Simulation summary

Compound; Space group; Functional; Remark; Enthalpy of formation [eV atom⁻¹]; lab value
tetragonal Al2GeTe; No. 122; PET-MAD-S 1.6 (machine-learned potential); -; -0.27; -
Li4BaSb2; R-3m; LDA; doubtful: it includes the strain energy of another functional's geometry; -0.83; -
NaCl-type barium selenide; -; GAM; -; -1.78; formation enthalpy = -89 kcal/mol (298.15 K)
trigonal TiSnS3Te; No. 156; rVV10; -; -0.76; -
Au6InSn; P-6m2; r²SCAN; -; -0.06; -
tetragonal CdPbS2; No. 123; RPA@r²SCAN; -; -0.65; -
rhombohedral Cu3Ni; No. 166; vdW-DF-C09; doubtful: it includes the strain energy of another functional's geometry; 0.04; -
orthorhombic Sc6GaN7; No. 71; WC; doubtful: it includes the strain energy of another functional's geometry; -2.04; -
TaFeRh2; P4/mmm; BEEF-vdW; doubtful; -0.41; -
orthorhombic CoNiB2; No. 38; r²SCAN; -; -0.26; -
InAl2As2P; P3m1; MS2; -; -0.47; -
monoclinic In4AlN3Sb2; No. 8; HSE06; doubtful: it includes the strain energy of another functional's geometry; 0.02; -
defect chalcopyrite cadmium gallium telluride; No. 82; AM05; doubtful: it includes the strain energy of another functional's geometry; -0.35; -
monoclinic InBiSb2O6; No. 7; r²SCAN; -; -1.41; -
trigonal V2Ru; No. 164; PBEsol; -; -0.31; -
tetragonal VGe2W3; No. 123; PBEsol; -; 0.17; -
AlIn2Se2S2; C2/m; PBEsol; -; -0.60; -
AlN; Fm-3m; LDA; -; -1.84; AlN (hexagonal, P63mc): formation enthalpy = -318 kJ/mol, or -1.65 eV/atom (298.15 K)
monoclinic CdGe2Cl6; No. 12; SCAN+rVV10; -; -1.05; -
tetragonal Ta5Pd2; No. 139; SOGGA; -; -0.22; -
tetragonal TaIrRhIn; No. 119; HSE06; -; -0.65; -
tetragonal HfZr4Zn3; No. 123; HSE06; doubtful: it includes the strain energy of another functional's geometry; -0.19; -
cubic HfRhCuAl; No. 216; LDA; -; -0.64; -
Ca2PtGaN; P4/mmm; r²SCAN; -; -0.60; -
BaAu2; P6/mmm; rMS-RPBEl; -; -0.74; -
tetragonal Be2CuGaS4; No. 121; r²SCAN; -; -0.96; -
monoclinic GeSSe; No. 9; r²SCAN; -; -0.36; -
kullerudite (nickel diselenide); -; RPA@r²SCAN; -; -0.27; NiSe2 (Pa-3): formation enthalpy = -109 kJ/mol (give or take 0.044, at 298 K)
monoclinic In2Sb2Te3SSe2; No. 6; rSCAN; doubtful: it includes the strain energy of another functional's geometry; -0.23; -
orthorhombic Ti3Rh2NiGaAl2; No. 38; BLYP; doubtful: it includes the strain energy of another functional's geometry; -0.70; -
orthorhombic NbMnIrNi; No. 47; PBEsol; -; -0.32; -
Pb4Sn2SeTe5; P3m1; LDA; doubtful: it includes the strain energy of another functional's geometry; -0.34; -